Benchmark for C16H12MnN2O4 (P-1)

Volume
- lab: 9.89 Å³/atom (293 K, diffraction)
- calculated, r²SCAN+rVV10: 9.35 Å³/atom